Within HSE06, a (111) film of Cs2GeCl6 (about 11 Å thick, with Li for the outermost Cs) is found to have a calculated minimum direct energy gap of 3.299 eV.
Within LDA, TiGeSi (Fdd2) is found to have a N(E) within ~0.2 eV of E$_{F}$ of 0.367 states/eV per atom.
PtLiAgH$_{2}$ (platinum lithium silver hydride) (C2/c) was studied in PBE, where its V/N equals 11.3 Å³ per atom.
A neutral vacant Al site (site 3 of 4) in Al$_{4}$In$_{2}$NP$_{5}$ (P1) (24 atoms/cell) was studied in r2SCAN, where its mean outward NN displacement Δr around the defect equals -0.633 Å and its largest displacement magnitude among host-lattice atoms equals 2.079 Å.
The (11-20) surface plane of Cs$_{2}$O (dicesium oxide) (R-3m) (10.6 Å thick film) was studied in PBE, where its calculated minimum direct energy gap equals 0.559 eV. Experiment gives bulk Cs2O (R-3m) a smallest direct gap of 2.2 eV (powder, 4.2 K, optical absorption).
Within PET-OMAD-S (machine-learned potential), a 2D sheet of ordered NbS0.5Te0.5Se is found to have a mixing enthalpy ΔH$_{mix}$ with respect to Nb$_{2}$SSe$_{3}$ and Nb$_{2}$STe$_{3}$ in the same 2D structure of -4.998 meV atom⁻¹.
Within PET-OMat-S (machine-learned potential), NbTa$_{3}$Bi$_{2}$Ge$_{4}$Sb$_{2}$ (I4mm) is found to have an E$_{form}$ of -0.09 eV/atom.
Within PBEsol, the (110) surface of chalcopyrite AgGaS2 (I-42d) (10.0 Å film) is found to have an ionization potential of 5.96 eV.
Within SevenNet-l3i5+D3(BJ) (machine-learned potential), a sheet of As$_{2}$Se$_{3}$ (diarsenic triselenide) (P2$_{1}$/c) (1-layer slab) is found to have an E$_{form}$ of 0.03 eV/atom.
A substitutional vanadium impurity at the Sn site in kesterite copper zinc tin selenide (I-4) (1 out of 4) was studied in LDA, where its M$_{tot}$ per cell equals 0.929 μB and its largest local spin magnetic moment μ$_{spin}$ equals 1.237 μB.
chalcopyrite silver selenogallate (I-42d) was studied in LDA, where its V/N equals 23.8 Å³ per atom. Experimentally, AgGaSe2 (I-42d) has a volume of 24.42 Å³/atom (diffraction).
Within PBEsol, a substitutional Cl impurity at the Se site (next to 1 Hf and 2 Ta) in a sheet of HfTaSe$_{4}$ (hafnium tantalum selenide) (6.25% Cl-doped) is found to have a N(E) within ~0.4 eV of E$_{F}$ of 0.315 states/eV per atom.